hexagonal NiTe: calculated and measured properties

### Volume
| source | value | notes |
|---|---|---|
| RPBE | 18.94 Å³/atom | calculated |
| HISS | 17.69 Å³/atom | calculated |
| PBE | 18.6 Å³/atom | calculated |
| vdW-DF-cx | 17.96 Å³/atom | calculated |
| vdW-DF-C09 | 17.96 Å³/atom | calculated |
| r2SCAN | 18.26 Å³/atom | calculated |
| LDA | 17.53 Å³/atom | calculated |
| HSE06 | 17.9 Å³/atom | calculated |
| optB88-vdW | 18.79 Å³/atom | calculated |
| r2SCAN+rVV10 | 18.01 Å³/atom | calculated |
| PBEsol | 17.69 Å³/atom | calculated |
| PET-OMat-S (machine-learned potential) | 18.41 Å³/atom | calculated |
| LAK | 19.33 Å³/atom | calculated |
| SevenNet-0 (machine-learned potential) | 18.48 Å³/atom | calculated |
| lab | 18.15 Å³/atom | diffraction |
| lab | 18.45 Å³/atom | diffraction |

### Thermal expansion at 300 K
| source | value | notes |
|---|---|---|
| PET-OMAD-S (machine-learned potential) | 15.45 10⁻⁶/K | calculated |
| PBEsol | 13.96 10⁻⁶/K | calculated |
| lab | 15 10⁻⁶/K | 300 K |

### Density
| source | value | notes |
|---|---|---|
| r2SCAN | 8.36 g/cm³ | calculated |
| PBE | 8.32 g/cm³ | calculated |
| r2SCAN+rVV10 | 8.59 g/cm³ | calculated |
| PBEsol | 8.742 g/cm³ | calculated |
| lab | 8.47 g/cm³ | imgreite, calculated from X-ray cell |
| lab | 8.5 g/cm³ | NiAs type, X-ray density, X-ray powder diffraction |
| lab | 8.37 g/cm³ | NiAs type, powder, X-ray density |
| lab | 8.08 g/cm³ | NiAs type, powder, pycnometry |

### Bulk modulus
| source | value | notes |
|---|---|---|
| r2SCAN | 54 GPa | calculated |
| SevenNet-0 (machine-learned potential) | 111.3 GPa | calculated |
| r2SCAN+rVV10 | 112 GPa | calculated |
| PBEsol | 118.9 GPa | calculated |
| PET-OMat-S (machine-learned potential) | 92.87 GPa | calculated |
| MACE-MPA-0 (machine-learned potential) | 92.98 GPa | calculated |
| PET-OMAD-S (machine-learned potential) | 107.6 GPa | calculated |
| PBE | 100.8 GPa | calculated |
| lab | 103 GPa | - |

### Lattice constant c
| source | value | notes |
|---|---|---|
| PBE | 5.289 Å | calculated |
| PBEsol | 5.179 Å | calculated |
| r2SCAN | 5.295 Å | calculated |
| lab | 5.35 Å | 293 K |
| lab | 5.354 Å | NiAs type |

### Formation energy
| source | value | notes |
|---|---|---|
| LDA | -0.072 eV/atom | calculated |
| optB88-vdW | -0.166 eV/atom | calculated |
| rSCAN | -0.161 eV/atom | calculated |
| PBEsol | -0.223 eV/atom | calculated |
| SevenNet-l3i5 (machine-learned potential) | -0.214 eV/atom | calculated |
| PET-OMat-S (machine-learned potential) | -0.189 eV/atom | calculated |
| MACE-MPA-0 (machine-learned potential) | -0.204 eV/atom | calculated |
| the RPA on formation and cohesion (on r2SCAN's orbitals) | -0.19 eV/atom | calculated |
| r2SCAN | -0.151 eV/atom | calculated |
| SevenNet-0 (machine-learned potential) | -0.199 eV/atom | calculated |
| PBE | -0.189 eV/atom | calculated |
| r2SCAN+rVV10 | -0.173 eV/atom | calculated |
| lab | -38 kJ/mol, or -0.197 eV/atom | formation enthalpy, 298 K |